{"compound": "Ba2TaSnO6", "space_group": "P4/mmm", "method": "optB86b-vdW", "mean density of states in a window of roughly ±0.2 eV centred on EF [states/eV per atom]": 0.103}
{"compound": "Co2Ni9As", "space_group": "P4/mmm", "method": "PBEsol", "ρ_calc [g/cm3]": 9.386, "avg. NN distance rNN [Å]": 2.449, "unit-cell parameter a [Å]": 3.487, "c-axis length [Å]": 10.49, "avg. NN distance at the Co site (12 neighbors) [Å]": 2.454}
{"compound": "CaPb2S3", "space_group": "P-3m1", "method": "LDA", "remark": "without LO-TO splitting", "highest-frequency Γ mode without LO–TO splitting [1/cm]": 268}
{"compound": "Sc3HfCd4", "space_group": "P4/mmm", "method": "MACE-MPA-0 (machine-learned potential)", "remark": "without LO-TO splitting", "highest-frequency Γ mode without LO–TO splitting [1/cm]": 172}
{"compound": "LaRu12B6", "space_group": "R-3m", "method": "MACE-MPA-0 (machine-learned potential)", "ΔHf [eV/atom]": -0.20}
{"compound": "Mo2WCo5Ni4", "space_group": "Pmm2", "method": "vdW-DF-C09", "mean density of states in a window of roughly ±0.4 eV centred on EF [states/eV per atom]": 1.141}
{"compound": "C7H6FN3O4S2", "space_group": "P1", "system": "+2.4% (001) biaxial strain, out-of-plane dimension fixed", "method": "optB88-vdW", "remark": "doubtful", "harmonic average of the effective mass of holes over crystal directions [m0]": 5.311}
{"compound": "TlErS2", "space_group": "P63/mmc", "method": "PBEsol", "V/N [Å³/atom]": 24.5, "observed": "TlErS2 (R-3m): volume 25.41 Å³/atom (diffraction)"}
{"compound": "ZrNbAg12Sb2", "space_group": "I4/mmm", "method": "PET-OMat-S (machine-learned potential)", "V/N [Å³/atom]": 19.4}
{"compound": "MnRu3Al2", "space_group": "P4/mmm", "method": "N12", "remark": "not the ground state", "magnetization M [Bohr magnetons per atom]": 0.36}
{"compound": "ordered PtS0.2Se1.6Te0.2", "space_group": "P3m1", "system": "+2% (0001) biaxial strain, out-of-plane dimension fixed", "method": "HSE06+D3(BJ)", "calculated band gap [eV]": 0.00}
{"compound": "Zn2TiTe4", "space_group": "I-42m", "method": "r2SCAN", "ΔHf [eV/atom]": -0.52}